Calculated properties

- Rb$_2$GeIBr$_3$ (Cm): r2SCAN+rVV10 (remark: without LO-TO splitting) highest-frequency Γ mode without LO–TO splitting 129 cm⁻¹
- Pr$_2$ScRhO$_6$ (P2$_1$/c): GGA-PBEsol (remark: without LO-TO splitting) highest-frequency Γ mode without LO–TO splitting 675 cm⁻¹
- NbO2(ClO2) (P21/m): r2SCAN+rVV10 (remark: without LO-TO splitting) highest-frequency Γ mode without LO–TO splitting 933 cm⁻¹
- BaLa$_2$S$_4$ (I$\bar{4}$2d): r²SCAN (remark: without LO-TO splitting) highest-frequency Γ mode without LO–TO splitting 277 cm⁻¹
- YNbO$_4$ (P2/c): HSE (remark: without LO-TO splitting) highest-frequency Γ mode without LO–TO splitting 825 cm⁻¹ [measured: YNbO4 (M fergusonite (monoclinic), C2/c): highest zone-centre phonon = 832 cm⁻¹ (Raman-active modes only, Raman spectroscopy)]
- Rb3LuF6 (P21/c): r²SCAN (remark: without LO-TO splitting) highest-frequency Γ mode without LO–TO splitting 476 cm⁻¹
- LiCa$_2$AsO (Ima2): r²SCAN (remark: without LO-TO splitting) highest-frequency Γ mode without LO–TO splitting 462 cm⁻¹
- BiSBr (Pnma): r2SCAN+rVV10 (remark: without LO-TO splitting) highest-frequency Γ mode without LO–TO splitting 290 cm⁻¹ [measured: highest zone-centre phonon = 286.7 cm⁻¹ (Raman spectroscopy)]
- Zr$_2$N$_2$Se (P6$_3$/mmc): r²SCAN (remark: without LO-TO splitting) highest-frequency Γ mode without LO–TO splitting 647 cm⁻¹
- RbK2ScV2O8 (P-3m1): r²SCAN (remark: without LO-TO splitting) highest-frequency Γ mode without LO–TO splitting 962 cm⁻¹
- zircon-type YAsO4 (I41/amd): r²SCAN (remark: without LO-TO splitting) highest-frequency Γ mode without LO–TO splitting 884 cm⁻¹ [measured: highest zone-centre phonon = 888 cm⁻¹ (powder, Raman)]
- LiSrN (P4$_2$/mmc): r2SCAN+rVV10 (remark: without LO-TO splitting) highest-frequency Γ mode without LO–TO splitting 619 cm⁻¹
- LiZnAs (P4/nmm): r²SCAN (remark: without LO-TO splitting) highest-frequency Γ mode without LO–TO splitting 315 cm⁻¹
- K5Ti3O6F5 (P21): r2SCAN+rVV10 (remark: without LO-TO splitting) highest-frequency Γ mode without LO–TO splitting 684 cm⁻¹
- LuAlF$_6$ (P4$_2$/mcm): r²SCAN (remark: without LO-TO splitting) highest-frequency Γ mode without LO–TO splitting 681 cm⁻¹
- Tl$_2$ThSnTe$_4$ (P2/c): r2SCAN+rVV10 (remark: without LO-TO splitting) highest-frequency Γ mode without LO–TO splitting 138 cm⁻¹